HfZr2Ni4Bi4 (Fmm2)
functional: HISS
calculated largest eigenvalue gap in the neighborhood of the Fermi level: 0.583 eV
calculated energy gap between occupied and unoccupied states: 0.583 eV

Ca₂CdBi₂ (Cmc2₁), Zn substitutional on Cd (ZnCd), 1/6 substitution
functional: HSE
calculated largest eigenvalue gap in the neighborhood of the Fermi level: 0.526 eV
calculated energy gap between occupied and unoccupied states: 0.526 eV

As2O3, Ge substituting for As (site 2 of 2) in a sheet, 1 in 8
functional: HISS
remark: doubtful
calculated largest eigenvalue gap in the neighborhood of the Fermi level: 2.859 eV

triclinic BiTaO₄, Sb substitutional on Bi (SbBi) (site 2 of 2), 1/4 substitution
functional: HSE
calculated largest eigenvalue gap in the neighborhood of the Fermi level: 4.115 eV
calculated energy gap between occupied and unoccupied states: 4.115 eV
measured: undoped BiTaO4 (P-1): band gap = 3.06 eV (powder, UV-vis diffuse reflectance)

CdZn₂Te₃ (P3m1), neutral Te-site vacancy (VTe) (site 2 of 6), cell size N_atoms = 36
functional: HSE
calculated largest eigenvalue gap in the neighborhood of the Fermi level: 1.744 eV
calculated energy gap between occupied and unoccupied states: 1.744 eV

γ-Ba₄Ta₂O₉ (P6₃/m), Ir substitutional on Ta (IrTa), 1/4 substitution
functional: HSE
calculated largest eigenvalue gap in the neighborhood of the Fermi level: 2.331 eV
calculated energy gap between occupied and unoccupied states: 1.459 eV
net μ_spin per cell: 2 Bohr magnetons
largest on-site spin moment: 1.200 Bohr magnetons

WMo₃S₄Te₄ (Cm), Sb substitutional on Te (SbTe) (site 4 of 4), 1/16 substitution
functional: HSE06+D3(BJ)
calculated largest eigenvalue gap in the neighborhood of the Fermi level: 0.667 eV
calculated energy gap between occupied and unoccupied states: 0.000 eV

kyanite (Al2SiO5) (P-1), W substituting for Al (site 1 of 4), 1 in 8
functional: GGA-PBEsol
calculated largest eigenvalue gap in the neighborhood of the Fermi level: 3.106 eV
calculated energy gap between occupied and unoccupied states: 1.091 eV
measured: undoped Al2SiO5 (kyanite, P-1): band gap = 9.4 eV (300 K, normal-incidence specular reflectance)